Formula & Symmetry & Case & Theory & Remark & Result & lab value \\
\hline
SiGe2Sb4 & P21/m & - & DFT-r2SCAN & - & N(E) within ~0.4 eV of E$_F$ 0.343 states/eV per atom & - \\
Sc$_{12}$MnCoTe$_4$ & No. 189 & under 4 GPa & DFT-PBEsol & - & N(E) within ~0.4 eV of E$_F$ 0.986 states/eV per atom & - \\
NiAl2 & Immm & - & PET-MAD-S 1.6 (machine-learned potential) & doubtful: it relaxed to a cell whose proportions differ from the given one's by over 8% & V/N 13.1 Å3/atom & - \\
Ti$_2$Ga & No. 194 & - & DFT-PBEsol & - & N(E) within ~0.2 eV of E$_F$ 1.158 states/eV per atom & - \\
TiNbCGe & No. 160 & - & PET-MAD-S 1.6 (machine-learned potential) & - & softest optical mode frequency at q = 0 (negative if unstable) 113.6 cm^-1 & - \\
cinnabar mercury telluride & - & - & GW (G₀W₀@PBE) & doubtful: the result may have an error that comes from the set-up or the analysis & calculated VBM–CBM gap 1.05 eV & HgTe (zincblende, F-43m): band gap 0.0 eV (298 K, zero-gap, direct) \\
Gd$_2$CuO$_4$ (gadolinium cuprate) & No. 139 & uniaxial [001] strain of -1.5%, laterally clamped & DFT-PBE & - & nearest-neighbor distance averaged over all atoms 2.142 Å; minimum distance from Cu to its nearest neighbors 1.956 Å; distance from copper to the furthest atom in its first coordination sphere 1.956 Å & - \\
ZrS$_2$ (zirconium disulfide) & - & two-dimensional (2D) nanosheet, +4.8% in-plane uniaxial strain perpendicular to the shortest lattice vector, other dimensions fixed & MACE-MPA-0 (machine-learned potential) & without LO-TO splitting & highest-frequency Γ mode without LO–TO splitting 299 cm^-1 & - \\
LaVO$_3$ (lanthanum vanadite) & No. 167 & at the lattice parameters of LaNiO$_3$ & AM05 & - & magnetic moment per atom 0.00 μB/atom & - \\
Ti$_2$TaMoSi$_4$ & No. 25 & - & DFT-PBE & - & N(E) within ~0.2 eV of E$_F$ 0.456 states/eV per atom & - \\
AlGaO3 & R3c & +1.2% biaxial strain in the (0001) plane & SevenNet-l3i5 (machine-learned potential) & - & V/N 9.5 Å3/atom & - \\
omeiite (OsAs$_2$) & - & - & DFT-PBE & - & V/N 17.4 Å3/atom & volume 16.66 Å³/atom (298 K, diffraction) \\